{"compound": "Lu3TlC", "space_group": "Pm-3m", "method": "DFT-PBEsol", "bulk elastic modulus [GPa]": 95}
{"compound": "dolomite CaMgC2O6", "system": "-0.8% uniaxial strain along [11-20]", "method": "evGW0@r²SCAN", "theoretical band gap [eV]": 9.2}
{"compound": "BaGe3O4", "space_group": "P-62c", "method": "DFT-r2SCAN", "me* [m_0]": 0.53}
{"compound": "Cd3Hg3TeS3Se2", "space_group": "Cm", "method": "DFT-PBEsol", "E_form [eV per atom]": -0.4}
{"compound": "MnAuAg", "space_group": "I4mm", "method": "PET-OMat-S (machine-learned potential)", "E_form [eV per atom]": 0.0}
{"compound": "Pb6Zn4Se4TeS5", "space_group": "Pm", "method": "DFT-HSE06", "theoretical band gap [eV]": 1.2}
{"compound": "TaIr5", "space_group": "C2/m", "method": "DFT (LDA)", "volume [Å^3/atom]": 14}
{"compound": "NaScAg2Cl6", "space_group": "R3", "system": "at 6 GPa", "method": "DFT-HSE06", "theoretical minimum direct band gap [eV]": 4.633}
{"compound": "CoNi5", "space_group": "Cmmm", "method": "DFT-PBEsol", "volume [Å^3/atom]": 10}
{"compound": "cadmium tin nitride", "space_group": "I-42d", "method": "MACE-MPA-0 (machine-learned potential)", "E_form [eV per atom]": 0.2}
{"compound": "C16H8N2", "space_group": "P-1", "measured": "volume = 10.40 Å³/atom (293 K, diffraction)", "method": "HSE06+D3(BJ)", "remark": "doubtful: the cell isn't fully relaxed", "volume [Å^3/atom]": 10}
{"compound": "calcium copper oxychloride", "space_group": "I4/mmm", "measured": "volume = 15.99 Å³/atom (diffraction)", "method": "MACE-MPA-0 (machine-learned potential)", "volume [Å^3/atom]": 17}
{"compound": "Sc2GeO5", "space_group": "C2/c", "system": "+1% uniaxial strain along [010]", "method": "DFT-PBEsol", "strain energy Es [meV per atom]": 0.693, "uniaxial normal stress (compression negative) [GPa]": 1.772}
{"compound": "Ga2TeSe", "space_group": "Ima2", "method": "DFT-PBEsol", "volume [Å^3/atom]": 24}
{"compound": "Au5Ni4", "space_group": "C2/m", "method": "PET-OMat-S (machine-learned potential)", "volume [Å^3/atom]": 15}
{"compound": "C6H2I4", "space_group": "P21/c", "method": "rVV10", "crystal density [g cm⁻³]": 3.900, "mean distance to the closest neighbouring atom [Å]": 1.541, "lattice parameter along the a axis [Å]": 4.286, "lattice constant b [Å]": 11.79, "lattice parameter c [Å]": 10.08, "lattice parameter β (conventional cell) [deg]": 103.7}
{"compound": "C12H10Cl2ZnN2O4", "space_group": "P-1", "method": "rVV10", "E_form [eV per atom]": -0.5}
{"compound": "C16H28CuN2O2", "space_group": "C2/c", "system": "-0.75% biaxial strain in the (100) plane", "measured": "unstrained C16H28CuN2O2 (C2/c): volume = 9.14 Å³/atom (173 K, diffraction)", "method": "r²SCAN+D3(BJ)", "volume [Å^3/atom]": 9}
{"compound": "Al2B2P3Sb", "space_group": "R3m", "method": "DFT (LDA)", "me* [m_0]": 0.36}
{"compound": "Ag5InF8", "space_group": "C2/m", "method": "SOGGA", "remark": "doubtful: it includes the strain energy of another functional's geometry", "E_form [eV per atom]": -1.3}
{"compound": "Tl2AgSb", "space_group": "Amm2", "method": "DFT-PBEsol", "volume [Å^3/atom]": 28}
{"compound": "Nb5Ag3", "space_group": "C2/m", "method": "PET-OMat-S (machine-learned potential)", "volume [Å^3/atom]": 18}
{"compound": "Cu4S3", "space_group": "I4_1/amd", "method": "DFT-r2SCAN", "remark": "doubtful: the average over energy may be far from the value at the Fermi level itself, and can even change the other way", "density of electronic states g(E) within roughly 0.4 eV on either side of the Fermi level [states/eV per atom]": 0.411}
{"compound": "YPtMn", "space_group": "Pmma", "system": "on the lattice of YNiMn", "method": "DFT-PBEsol", "mean distance to the closest neighbouring atom [Å]": 2.349, "⟨dNN⟩ (Pt site, 3-fold coordination) [Å]": 2.423}